Simulation summary

## TiMoSe2Te2 [P-6m2], on the lattice of WMoSe2Te2
optB88-vdW results
computed band-gap energy: 0.00 eV

## HfTiNbN3 [I4mm]
revPBE results
computed band-gap energy: 0.00 eV

## CuBSe2 [P3m1]
PBEsol results
computed band-gap energy: 0.00 eV

## ordered In0.25Ga0.75N [Pm]
HSE06@PBE results
computed band-gap energy: 1.93 eV
lab value: In0.25Ga0.75N (alloy, wurtzite, P63mc): band gap = 2.71 eV (film, spectroscopic ellipsometry)

## Mg3PAs [Cmme], +2.4% uniaxial strain along [001]
r2SCAN results
computed band-gap energy: 0.73 eV

## Au4InAg [R3], +2% biaxial strain in the (0001) plane, other dimensions held
AM05 results
computed band-gap energy: 0.00 eV

## ordered TiGe0.5Si1.5 [C2], -3% biaxial strain in the (001) plane
PBEsol results
computed band-gap energy: 0.00 eV

## NbO2 [I41/a], +1.5% biaxial strain in the (001) plane
HSE03 results
computed band-gap energy: 0.85 eV
lab value: NbO2 (distorted rutile, body-centred tetragonal, I41/a): band gap = 0.85 eV (film, optical absorption)

## La3Al3N2O6 [Cm]
HSE06@PBE results
computed band-gap energy: 3.70 eV

## Hf3TiCN3 [I4mm]
PBE results
computed band-gap energy: 0.00 eV

## MgRe4O8 [R-3m]
PBEsol results
computed band-gap energy: 0.00 eV

## thallium(I) chloride (TlCl) [Fm-3m], +1.5% shear strain between [110] and [001]
revPBE results
computed band-gap energy: 2.92 eV
lab value: unstrained TlCl (Pm-3m): band gap = 3.2 eV (single crystal, luminescence excitation spectra)

## PtGeSe2 [P4mm]
HSEsol results
remark: doubtful: the step to a band edge, which was taken from another method's bands, may not hold here
computed band-gap energy: 0.00 eV

## In2TeP [P4mm], at 1 GPa
PBEsol results
computed band-gap energy: 0.00 eV

## HfSnO4 [Cmmm]
PBE0@PBE results
computed band-gap energy: 4.65 eV

## In6TeSSe4, sheet, +3.2% uniaxial strain in its plane, at right angles to a shortest lattice vector
PBE results
computed band-gap energy: 1.22 eV

## ordered MgBr1.5I0.5 [P3m1], +3% uniaxial strain along [11-20], other dimensions held
HSE06@PBE results
computed band-gap energy: 3.91 eV

## ordered W0.5Mo0.5O2, two-dimensional structure
r2SCAN results
computed band-gap energy: 1.29 eV

## TaSiC2 [P3m1], +2% biaxial strain in the (0001) plane
PBEsol results
computed band-gap energy: 0.00 eV

## MgLa2O4 [I4/mmm], -0.8% biaxial strain in the (001) plane
HSE06@PBE results
computed band-gap energy: 4.14 eV

## ordered AlTe0.5Se0.5, two-dimensional structure
HSE06@PBE results
computed band-gap energy: 2.19 eV

## SrAg2ZrSn2 [R3m]
PBEsol results
computed band-gap energy: 0.00 eV

## orthorhombic tridymite (silica) [C2221]
LAK results
computed band-gap energy: 5.86 eV
lab value: SiO2 (phase not stated): band gap = 9.0 eV (indirect)

## YAl3N4 [P3m1], on the lattice of InAl3N4
HSE06 results
computed band-gap energy: 3.47 eV

## DyPtBi [F-43m], +1.2% biaxial strain in the (001) plane
PBEsol results
computed band-gap energy: 0.00 eV

## Hf2ZrSe6 [P-3m1], +2.4% biaxial strain in the (0001) plane
PBE0 results
computed band-gap energy: 1.56 eV

## Ba2TiSnO6 [Fm-3m]
r2SCAN results
computed band-gap energy: 3.41 eV

## covellite CuS [P63/mmc]
r2SCAN results
computed band-gap energy: 0.00 eV

## orthorhombic zinc silicon nitride
HSE06@PBE results
computed band-gap energy: 4.66 eV

## GeZnO2 [R-3m]
PBE0@PBE results
computed band-gap energy: 2.08 eV

## ordered MoS1.5Se0.5 [P21/m], +0.5% uniaxial strain along [010]
PBE+D3(BJ) results
computed band-gap energy: 0.68 eV
lab value: MoS1.5Se0.5 (alloy, P63/mmc): optical gap = 1.79 eV (1 layer, photoluminescence)

## SiSbBr [P3m1], on the lattice of SiSbI
r2SCAN+rVV10 results
computed band-gap energy: 0.00 eV